Computed values

Q: What does PBEsol give for Mn3 Ni3 Sn2 [Amm2] (+2.4% biaxial strain in the (001) plane)?
A: The longest Ni–neighbour distance in the first coordination sphere is 2.842 Å and the perpendicular strain ε⊥ along the (001) normal is -2.248 %.

Task: estimate the PBE+D3(BJ) result for S1 Se1 Sn1 [P3m1].
Answer: cell parameter a 3.754 Å, unit-cell edge length c 17.72 Å, density ρ 5.293 g cm⁻³, average nearest-neighbour interatomic distance 2.651 Å, minimum first-shell distance around S 2.605 Å and longest S–neighbour distance in the first coordination sphere 2.611 Å

Task: estimate the PBE result for TiFeO3 [R3c] (-1% biaxial strain in the (0001) plane).
Answer: average volume per atom 10.3 Å³ per atom
When unstrained TiFeO3 (R-3) is measured, the volume is 10.53 Å³/atom (diffraction).

Task: estimate the HSE06@PBE result for wurtzite CdSe.
Answer: calculated minimum direct band gap 1.458 eV
In experiments on it, the band gap is 1.74 eV (hexagonal).

Task: estimate the r²SCANh result for As2 Ga1 In1 [P3m1] (-1.5% biaxial strain in the (0001) plane, other dimensions held).
Answer: calculated band gap Eg 0.40 eV
As measured, unstrained Ga0.5In0.5As (alloy, F-43m) has a band gap of 0.75 eV.

Q: What does GW (G0W0@PBEsol) give for cristobalite-type BPO4 [I-4] (+0.5% uniaxial strain along [100])?
A: The calculated band gap Eg is 10.59 eV.

Q: What does PBEsol give for Co1 Mg1 O2 [R-3m] (at 6 GPa)?
A: The DOS at the Fermi level is 0.635 states/eV per atom, the average Fermi velocity is 1.522 10⁵ m/s, the degree of spin polarisation around EF is -100 % and the largest local spin magnetic moment μ_spin is 2.493 μ_B.

Q: What does r2SCAN give for Ge [Cmcm]?
A: The average volume per atom is 24.6 Å³ per atom.
When Ge (Fd-3m) is measured, the volume is 22.64 Å³/atom (298 K, diffraction).